When monoclinic ordered Ta0.25Nb0.75Se2 in P2/m (+0.75% uniaxial strain along [100]) is calculated with DFT-r2SCAN, the V/N is 22.6 Å³/atom.

We ran PET-MAD-S 1.6 (machine-learned potential) on zinc-blende Si0.5Ge0.5 and found that its V/N is 21.4 Å³/atom.

When rhombohedral PbCdSnTe4 in R3m (-1.5% uniaxial strain along [0001]) is calculated with rev-vdW-DF2, the V/N is 31.4 Å³/atom.

When orthorhombic PbSn3S8 in Cmmm is calculated with DFT-PBE, the V/N is 25.7 Å³/atom.

When orthorhombic Cu3TaAs2I2 in Cmm2 is calculated with PET-MAD-S 1.6 (machine-learned potential), the V/N is 25.3 Å³/atom.

We ran DFT (LDA) on Sn4S2TeSe in Pm (at 3 GPa) and found that its V/N is 24.1 Å³/atom.

Measurements on unstrained LiNbO3 (R-3c) find a volume of 10.29 Å³/atom (diffraction). We ran DFT-PBE on paraelectric LiNbO3 in R-3c (+1.5% biaxial strain in the (0001) plane) and found that its V/N is 11.1 Å³/atom.

We ran PET-OMAD-S (machine-learned potential) on rhombohedral ordered Ge0.2Si0.8 in R3m (+2% uniaxial strain along [0001]) and found that its V/N is 20.7 Å³/atom.

We ran PET-OMAD-S (machine-learned potential) on cubic ordered PbS0.5Se0.5 in Fd-3m and found that its V/N is 27.1 Å³/atom.

We ran DFT-PBE on monoclinic Co4HfZrSi4 in C2/m and found that its V/N is 13.4 Å³/atom.

We ran DFT-PBEsol on monoclinic Li2VO2 in C2/m and found that its V/N is 8.5 Å³/atom.

When monoclinic MgCd3Zn3O7 in Cm (-1.6% uniaxial strain along [001]) is calculated with MACE-MPA-0 (machine-learned potential), the V/N is 14.0 Å³/atom.

When unstrained Cs2PtC2 (P-3m1) is measured, the volume is 28.71 Å³/atom (diffraction). We ran PET-OMat-S (machine-learned potential) on trigonal Cs2PtC2 in P-3m1 (-1.5% biaxial strain in the (10-10) plane) and found that its V/N is 29.5 Å³/atom.

We ran GFN1-xTB (tight binding) on In3P2As in Imm2 and found that its V/N is 27.0 Å³/atom.

We ran SevenNet-0 (machine-learned potential) on monoclinic VPd3Ni2SiGe2 in Pm (+1.2% biaxial strain in the (001) plane) and found that its V/N is 13.9 Å³/atom.

We ran PET-OMAD-S (machine-learned potential) on monoclinic ordered PbSe0.875Te0.125 in C2/m and found that its V/N is 29.0 Å³/atom.